DFT results

| Crystal | Symmetry | System | Method | Volume [Å^3/atom] | experiment |
|---|---|---|---|---|---|
| HfTaAg | P4/nmm | - | r2SCAN | 18.8 | - |
| Cs₄BaSr₃As₂Sb₂ | Fmm2 | - | PET-OMAD-S+D3(BJ) (machine-learned potential) | 41.2 | - |
| Cd₃Zn₃SeTe₅ | P3m1 | +3% uniaxial strain along [0001] | Stillinger-Weber (force field) | 30.4 | - |
| V₇Pt | I4/mmm | - | r²SCAN+SOC | 13.3 | - |
| LaAl2Si2 | P-3m1 | - | PBEsol | 21.3 | - |
| TaMo₆ | R3̄m | - | HSE12s | 15.7 | - |
| TiGe | Cmcm | - | BEEF-vdW | 16.3 | - |
| TiNiSi | P63mc | - | LDA | 12.7 | TiNiSi (Pnma): volume 13.19 Å³/atom (diffraction) |
| RbIrF6 | R-3m | - | PBEsol | 16.7 | - |
| MgYAuGa | F-43m | +2% uniaxial strain along [110] | MACE-MPA-0 (machine-learned potential) | 20.9 | - |
| Ba₂Sr₂SSe₃ | Pmmm | - | r²SCAN+D3(BJ)-ATM | 32.6 | - |
| TaSi₂C₃ | P3m1 | -1% uniaxial strain along [0001] | PBEsol | 11.5 | - |
| Na2TeO3 | P321 | - | MACE-MPA-0 (machine-learned potential) | 16.0 | Na2TeO3 (P21/c): volume 14.67 Å³/atom (diffraction) |
| Ba₄SeTe₃ | Pmmm | - | PET-MAD-S 1.6 (machine-learned potential) | 41.8 | - |
| Sc₂NiAl | P4/mmm | - | r2SCAN | 17.5 | - |
| Y₄AsP₂Se | P2/m | - | PBEsol | 22.7 | - |
| Ga₃AlN₂As₂ | Cm | - | HSE06 | 16.2 | - |
| Sc4Se3STe2 | C2 | - | HSE06 | 26.5 | - |
| cooperite (PtS) | - | - | r2SCAN | 18.7 | volume 18.36 Å³/atom (diffraction) |
| Hf₂Zr₂O | P4/mmm | - | r2SCAN | 18.5 | - |
| PbSi₆C | P3m1 | - | PBEsol | 18.3 | - |
| Cd₂SeS | P3m1 | 3 + 3 superlattice | Stillinger-Weber (force field) | 26.2 | - |
| WSi3C4 | Amm2 | - | r2SCAN | 11.1 | - |
| Co₂Ni₄In₂BC | I4/mmm | - | SevenNet-l3i5 (machine-learned potential) | 11.6 | - |
| Nb₃Cu | Cmmm | - | rev-vdW-DF2 | 16.6 | - |
| Zr₂ZnN | R3̄m | - | optB88-vdW | 16.2 | - |
| TaNb₂Mo₂Rh | I4mm | at 4 GPa | r2SCAN | 16.2 | - |
| La3YO4F4 | I4mm | - | PBEsol | 15.1 | - |
| BeZnSe₂ | Pna2₁ | - | optB86b-vdW+U | 19.8 | - |
| full-Heusler TaFe₂Al | Fm3̄m | at 4 GPa | LDA | 12.0 | - |
| SrMg₂Ti₂O₇ | Imm2 | at 12 GPa | r²SCAN+rVV10 | 10.2 | - |
| Cs₂LiInCl₆ | P3̄m1 | - | PBEsol | 28.1 | Cs2LiInCl6 (R-3m): volume 28.02 Å³/atom (diffraction) |